DFT results

| compound | space group | system | method | remark | result | expt. |
|---|---|---|---|---|---|---|
| L12 MnPt₃ | Pm3̄m | - | PBE | - | net moment 1.04 μB/atom | net moment 1.01 μB/atom (give or take 0.08, on a bulk sample) |
| ZrSnS₄ | Pc | Sn(Zr)⁰ defect, 24 atoms per supercell | r2SCAN | - | mean outward shift of the defect site's first shell of neighbours 0.050 Å; largest shift of a host atom 0.170 Å | - |
| InSnO₃Br | Pmmm | Ga(Sn) defect, 1/4 substitution | PBE | - | density of states within about 0.4 eV of the Fermi level 0.286 states/eV per atom | - |
| Pb₃SeTe₂ | P3̄m1 | (101̄0) slab, 11.6 Å thick film | PBEsol | - | ionization energy 4.55 eV | - |
| ordered PbS₀.₅Se₀.₅ | R3̄m | (112̄0) slab, 8.6 Å thick film | LDA | - | ionization energy 4.82 eV | - |
| ordered Sb₂S₁.₅Se₁.₅ | Pmc2₁ | 2D sheet, 2-layer stack | PBE+D3(BJ) | doubtful | electron affinity 4.23 eV | - |
| GeSc2Se2Te2 | Imm2 | - | PBE | - | volume 26.6 Å³/atom | - |
| Si₂CGe | R3m | - | SCAN | doubtful: it includes the strain energy of another functional's geometry | energy of formation 0.38 eV/atom | - |
| Hg2SeTe | P3m1 | (11-20) surface, 8.9 Å film | r2SCAN+SOC | doubtful: it includes the strain energy of another functional's geometry | surface energy 0.10 J/m2 | - |
| GeTiO4 | Cmmm | (100) surface, 6.5 Å film | PET-OMAD-S (machine-learned potential) | - | surface energy 0.48 J/m2 | - |
| ordered Sc₀.₅Al₀.₅N | C2 | - | PET-OMat-S+D3(BJ) (machine-learned potential) | - | shear modulus (Hill average) 161.7 GPa; Young's modulus (Hill average) 393.0 GPa | - |
| cuprostibite (Cu₂Sb) | - | Ga(Sb) defect, 1/8 substitution | r2SCAN+SOC | doubtful: it includes the strain energy of another functional's geometry | substitution energy 0.11 eV | - |